Simulation summary

* LiGa (Fd-3m), -1% biaxial strain in the (001) plane: GGA-PBE (remark: doubtful) density of states within about 0.2 eV of the Fermi energy 0.154 states/eV per atom
* Al, at 5 GPa: r²SCAN density of states within about 0.2 eV of the Fermi energy 0.339 states/eV per atom, mean carrier speed at the Fermi energy 15.35 10⁵ m/s, directionally averaged bare plasma frequency 12.37 eV, mean ρ_0 × λ over crystal directions 5.393 10⁻¹⁶ Ω m²; vs measured: Al (Fm-3m) at ambient pressure: plasma energy = 12.5 eV (298 K, intraband Drude strength, optical), product of resistivity and mean free path = 7.6 10⁻¹⁶ Ω m² (single crystal, by Fuchs' model, residual resistivity against thickness)
* zirconium tantalum carbide ZrTaC2 (P4/mmm): GGA-PBEsol density of states within about 0.2 eV of the Fermi energy 0.283 states/eV per atom, mean carrier speed at the Fermi energy 7.426 10⁵ m/s, directionally averaged bare plasma frequency 6.353 eV, in-plane Drude plasma frequency 6.249 eV, Drude plasma energy ħω_p along the c axis 6.556 eV, mean ρ_0 × λ over crystal directions 9.853 10⁻¹⁶ Ω m²
* IrHg2 intermetallic (P4/mmm): GGA-PBEsol density of states within about 0.2 eV of the Fermi energy 0.480 states/eV per atom, arithmetic mean of the Voigt and Reuss shear moduli 53.04 GPa, aggregate Young's modulus Y (VRH) 140.0 GPa, elastic tensor component C11 227.6 GPa, elastic tensor component C12 37.98 GPa, elastic tensor component C13 102.8 GPa
* AgAl4 (I4/m): PBE+SOC density of states within about 0.2 eV of the Fermi energy 0.356 states/eV per atom
* B2 TiRu: GGA-PBE density of states within about 0.2 eV of the Fermi energy 0.257 states/eV per atom, mean carrier speed at the Fermi energy 7.084 10⁵ m/s
* L12 Pt3Sn (Pm-3m), +2% biaxial strain in the (001) plane, other dimensions held: DFT-LDA density of states within about 0.2 eV of the Fermi energy 0.298 states/eV per atom, mean carrier speed at the Fermi energy 3.025 10⁵ m/s
* 4H-Ag (P63/mmc), started as P63/mmc: r²SCAN density of states within about 0.2 eV of the Fermi energy 0.261 states/eV per atom, directionally averaged bare plasma frequency 9.163 eV, in-plane Drude plasma frequency 9.174 eV, Drude plasma energy ħω_p along the c axis 9.141 eV, mean ρ_0 × λ over crystal directions 8.630 10⁻¹⁶ Ω m², ρ_0λ within the basal plane 8.469 10⁻¹⁶ Ω m²; vs measured: Ag (Fm-3m): plasma energy = 9.2 eV (optical constants), plasma energy = 9 eV (approximate, Drude plasma energy), plasma energy = 9 eV
* α-Zr, at 3 GPa: GGA-PBEsol density of states within about 0.2 eV of the Fermi energy 1.012 states/eV per atom, mean carrier speed at the Fermi energy 3.442 10⁵ m/s, arithmetic mean of the Voigt and Reuss shear moduli 29.99 GPa, aggregate Young's modulus Y (VRH) 82.36 GPa, elastic tensor component C11 150.7 GPa, elastic tensor component C12 80.45 GPa; vs measured: Zr (hcp, P63/mmc) at ambient pressure: C11 = 143.4 GPa (single crystal, 298 K); Zr (hexagonal, P63/mmc) at ambient pressure: shear modulus = 33 GPa, Young's modulus = 94.5 GPa (298 K), C12 = 73 GPa (single crystal, 298 K)
* WSiN2 (P3m1), at the lattice parameters of WAlN2: GGA-PBE density of states within about 0.2 eV of the Fermi energy 0.103 states/eV per atom
* YGa2 intermetallic (P6/mmm), -2.25% isotropic strain within the (11-20) plane: optB86b-vdW (remark: doubtful: the average over energy may be far from the value at the Fermi level itself, and can even change the other way) density of states within about 0.2 eV of the Fermi energy 0.430 states/eV per atom
* NbCo2Al intermetallic (P4/mmm), at the lattice parameters of NbRu2Al: DFT-LDA density of states within about 0.2 eV of the Fermi energy 1.060 states/eV per atom, mean carrier speed at the Fermi energy 2.031 10⁵ m/s, spin polarization P close to the Fermi level 11.93 %, largest atomic spin magnetic moment 0.731 Bohr magnetons; vs measured: unstrained NbCo2Al (Fm-3m): ordered moment = 0.67 μB (for Co)